{"compound": "ZrO2", "space_group": "P42/nmc", "system": "+0.5% uniaxial strain along [001]", "method": "PBE", "conduction-band effective mass [mₑ]": 0.81}
{"compound": "trigonal hafnium vanadium titanium nitride (HfVTiN3)", "space_group": "P3m1, #156", "system": "at the lattice parameters of HfZrTiN3", "method": "SCAN", "N(E) within ~0.2 eV of E_F [states/eV per atom]": 0.539}
{"compound": "monoclinic Mo3WSe3S3Te2", "space_group": "Pm, #6", "system": "(001) biaxial strain, ε_∥ = +4.5%, ε_⊥ = 0", "method": "vdW-DF-cx", "calculated energy band gap [eV]": 0.00}
{"compound": "L12 GaFe3", "method": "WC", "magnetic moment [μB/atom]": 1.70}
{"compound": "orthorhombic Ag-In-Sn compound AgIn2Sn2", "space_group": "Fmm2, #42", "method": "PBEsol", "N(E) within ~0.2 eV of E_F [states/eV per atom]": 0.466}
{"compound": "orthorhombic Fe-Mn-Cu-Ni compound FeMnCuNi", "space_group": "Pmmm, #47", "method": "PBE", "remark": "not the ground state", "V/N [Å³/atom]": 11.9}
{"compound": "Zr3Ge3N8", "space_group": "C2", "method": "AM05", "calculated direct gap E_g,dir [eV]": 1.591}
{"compound": "orthorhombic tungsten molybdenum nitride (WMo3N4)", "space_group": "Fmm2, #42", "system": "+1.6% [010] uniaxial strain", "method": "PBE", "calculated energy band gap [eV]": 0.00}
{"compound": "orthorhombic BN", "space_group": "Fmm2, #42", "system": "(010) plane strained biaxially by +0.75%", "method": "HSE06@PBE", "calculated direct gap E_g,dir [eV]": 5.889, "experiment": "BN (hexagonal (h-BN), P63/mmc): smallest direct gap = 6.45 eV (film, doped, 300 K, photocurrent excitation spectroscopy)"}
{"compound": "B2 RuTi", "space_group": "Pm-3m, #221", "system": "+2.4% uniaxial deformation along [110], cell otherwise fixed", "method": "r²SCAN", "min. optical phonon freq. at Γ (imag. as negative) [cm⁻¹]": 211.5}
{"compound": "trigonal PbSiBi2", "space_group": "P3m1, #156", "method": "PET-MAD-S 1.6 (machine-learned potential)", "V/N [Å³/atom]": 38.2}
{"compound": "TaNbO5", "space_group": "P21/m", "method": "HSE06", "calculated direct gap E_g,dir [eV]": 4.191}
{"compound": "TiHfCN", "space_group": "P4/mmm", "system": "+1% biaxial strain in the (001) plane", "method": "PBE", "V/N [Å³/atom]": 11.2}
{"compound": "Sc2Ge2Te5", "space_group": "P-3m1", "system": "P-3m1 order with 29% unlike pairs", "method": "rev-vdW-DF2", "V/N [Å³/atom]": 28.5}
{"compound": "Ga4PAs3", "space_group": "Pmm2", "method": "HSE06", "calculated direct gap E_g,dir [eV]": 1.364, "experiment": "Ga4PAs3 (alloy, F-43m): band gap = 1.72 eV (film, photoluminescence)"}
{"compound": "cubic sodium manganese hydride (NaMnH3)", "space_group": "Pm-3m, #221", "system": "(111) biaxial strain, ε_∥ = +1.5%, ε_⊥ = 0", "method": "PBE", "remark": "not the ground state", "magnetic moment [μB/atom]": 0.00}
{"compound": "Li2PbHfSe4", "space_group": "Pmm2", "method": "PBEsol", "V/N [Å³/atom]": 22.8}
{"compound": "rock-salt TiN", "method": "PBE", "bulk modulus B [GPa]": 276, "experiment": "bulk modulus = 292 GPa"}
{"compound": "Cs2ZnS2O6", "space_group": "R-3m", "method": "MACE-MPA-0+D3(BJ) (machine-learned potential)", "remark": "without LO-TO splitting", "maximum zone-center phonon frequency (no LO-TO splitting) [cm⁻¹]": 848}
{"compound": "monoclinic scandium indium nitride (ScInN2)", "space_group": "Cm, #8", "system": "-1.5% [010] uniaxial strain", "method": "PBE", "cell parameter a [angstrom]": 16.88, "length of lattice vector b [angstrom]": 3.228, "c [angstrom]": 5.688, "crystallographic density D_x [g/cm³]": 6.393, "average nearest-neighbor distance ⟨d_NN⟩ [angstrom]": 2.268, "minimum distance from In to its nearest neighbors [angstrom]": 2.314}
{"compound": "tetragonal tungsten sulfide (WS3)", "space_group": "P-421m, #113", "method": "PBE", "remark": "doubtful", "cell parameter a [angstrom]": 12.70}
{"compound": "IrPtAl2", "space_group": "P4/mmm", "system": "+1% biaxial strain in the (001) plane", "method": "revTPSS", "N(E) within ~0.2 eV of E_F [states/eV per atom]": 0.254, "average Fermi velocity [10⁵ m/s]": 8.101}
{"compound": "YCuOS", "space_group": "Pmm2", "system": "at 5 GPa", "method": "MACE-MPA-0 (machine-learned potential)", "V/N [Å³/atom]": 16.3}
{"compound": "orthorhombic tantalum vanadium oxide (TaVO5)", "space_group": "Pnma, #62", "system": "(001) plane strained biaxially by -1.2%", "method": "PBEsol", "conduction-band effective mass [mₑ]": 0.70}